ZnAl2Se4 (Fd-3m) | PBEsol | volume per atom 21.0 Å³ per atom [experimental value: ZnAl2Se4 (I-4): volume 23.58 Å³/atom (diffraction)]
18R-ZnS | LDA | computed largest energy gap near the Fermi level 2.322 eV | computed gap between the highest occupied and lowest unoccupied levels 2.322 eV [experimental value: ZnS (zincblende, F-43m): band gap 3.8 eV (direct)]
CaZn2As2 (P-3m1) | HSE06@PBE | computed E_g 1.07 eV
marcasite-type RuP2, neutral native P interstitial (P_i), 24-atom cell, Ru-rich | r2SCAN | defect formation energy 6.19 eV
CrPtSe4 (P-3m1), Br substituting for Se (next to 3 Cr), 1 in 16 | vdW-DF2 | DOS within ~0.4 eV of E_F 0.307 states/eV per atom | spin polarization near the Fermi level 48.60 % | M_tot per cell 10.31 Bohr magnetons | maximum site-projected spin moment 2.842 Bohr magnetons
GaAlNAs (P3m1), neutral As-on-Ga antisite (As_Ga), 36-atom cell, from the pure elements | PET-OMat-S (machine-learned potential) | defect formation energy 1.54 eV
SiO2 (P1), neutral vacancy on the O sublattice (V_O) (site 5 of 8), 24-atom cell, O-rich | MACE-MPA-0 (machine-learned potential) | defect formation energy 6.20 eV
Sn3PbI8 (P-3m1) | PBEsol+D3(BJ) | computed E_g 1.69 eV
Cu3TaSeS3 (R3m) | rev-vdW-DF2 (remark: doubtful: it includes the strain energy of another functional's geometry) | formation energy referenced to the P-43m phases of Cu3TaS4 and Cu3TaSe4 -4.618 meV per atom
Ga2NP (P3m1), Te substituting for P (Te_P), 1 in 9 | PBEsol+D3(BJ) (remark: doubtful: it includes the strain energy of another functional's geometry) | substitutional energy 1.28 eV
CaAlSi, (11-20) film, about 10 Å thick (on the ordered crystal's own axes), with Ba for the outermost Ca | PBEsol | DOS within ~0.2 eV of E_F 0.488 states/eV per atom
3R-WS2 (R3m), Cl substituting for S (site 1 of 2), 1 in 32 | PBE+D3(BJ) | lattice parameter a 3.154 Å | length of lattice vector c 18.18 Å | mean distance between the dopant and its 3 nearest neighbours 2.505 Å | relative change in volume per atom 0.056 %
Sb2Te3 (R-3m), sheet, 2 layers | HSE06+D3(BJ) | conduction band minimum below the vacuum level 4.28 eV
Sc2ZnAl (Fm-3m) | PBEsol | DOS within ~0.2 eV of E_F 0.613 states/eV per atom | average band velocity magnitude at E_F 3.367 10⁵ m/s
ZrC (P63/mmc) | LDA | DOS within ~0.4 eV of E_F 0.115 states/eV per atom
Sb3GaSe4Te2 (Cm), 2D sheet, 1 layer | r2SCAN+D4 (remark: doubtful: it includes the strain energy of another functional's geometry) | ΔE_f -0.21 eV atom⁻¹